Calculations on a sheet of BiSbTe3 (+1% biaxial strain in its plane) with MACE-MPA-0+D3(BJ) (machine-learned potential) yield a wavenumber of the lowest-lying optical phonon at the Brillouin zone centre (negative if imaginary) of 43.72 cm-1. With rev-vdW-DF2, we obtain for SnPtS$_{4}$ [P$\bar{3}$m1] a wavenumber of the lowest-lying optical phonon at the Brillouin zone centre (negative if imaginary) of 29.25 cm-1. Calculations on Nb$_{4}$VN$_{5}$ [I4/mmm] with MACE-MPA-0 (machine-learned potential) yield a wavenumber of the lowest-lying optical phonon at the Brillouin zone centre (negative if imaginary) of -77.87 cm-1. Calculations on Al$_{3}$P$_{2}$As [P3m1] with GGA-PBE yield a wavenumber of the lowest-lying optical phonon at the Brillouin zone centre (negative if imaginary) of 78.79 cm-1 and a mean electronic dielectric constant ε$_{∞}$ of 8.567. Calculations on spinel CdAl2S4 [Fd-3m] with DFT-LDA yield a wavenumber of the lowest-lying optical phonon at the Brillouin zone centre (negative if imaginary) of 98.77 cm-1. With DFT-LDA, we obtain for SrTiO$_{2}$Se [Pmm2] (pressure: 2.5 GPa) a wavenumber of the lowest-lying optical phonon at the Brillouin zone centre (negative if imaginary) of -124.8 cm-1. Measurements on unstrained SnS2 (P-3m1) find an electronic permittivity of 5.7 (along c, infrared reflectivity). Calculations on 4H-SnS2 [P63mc] (-1.6% biaxial strain in the (0001) plane) with PBE+D3(BJ) yield a wavenumber of the lowest-lying optical phonon at the Brillouin zone centre (negative if imaginary) of 28.14 cm-1 and a mean electronic dielectric constant ε$_{∞}$ of 7.812. Calculations on ScVMo$_{2}$ [P2/m] (+3% isotropic strain within the (010) plane) with r²SCAN yield a wavenumber of the lowest-lying optical phonon at the Brillouin zone centre (negative if imaginary) of 108.2 cm-1. As measured, PbZr0.5Ti0.5O3 (alloy, P4mm) has a refractive index of 2.54 (film, ellipsometry at 633 nm). As measured, PbZr0.5Ti0.5O3 (perovskite, P4mm) has an electronic permittivity of 5.64 (film, spectroscopic ellipsometry). Calculations on Pb$_{2}$ZrTiO$_{6}$ [Fm$\bar{3}$m] with GGA-PBEsol yield a wavenumber of the lowest-lying optical phonon at the Brillouin zone centre (negative if imaginary) of -140.9 cm-1, a mean electronic dielectric constant ε$_{∞}$ of 7.643, a long-wavelength refractive index n$_{∞}$ averaged over polarisation directions of 2.765 and a birefringence (n$_{e}$ − n$_{o}$) of 0.000. Calculations on zinc-blende CdO ((110) in-plane biaxial strain of +2%, no out-of-plane cell relaxation) with DFT-LDA yield a wavenumber of the lowest-lying optical phonon at the Brillouin zone centre (negative if imaginary) of 322.1 cm-1. With PET-MAD-S 1.6 (machine-learned potential), we obtain for ordered Sc$_{0.75}$In$_{0.25}$N [P4/mmm] a wavenumber of the lowest-lying optical phonon at the Brillouin zone centre (negative if imaginary) of 130.0 cm-1. Calculations on Pd$_{2}$Au [Immm] (+4.5% shear, axes [100] and [010]) with GGA-PBEsol yield a wavenumber of the lowest-lying optical phonon at the Brillouin zone centre (negative if imaginary) of 100.4 cm-1.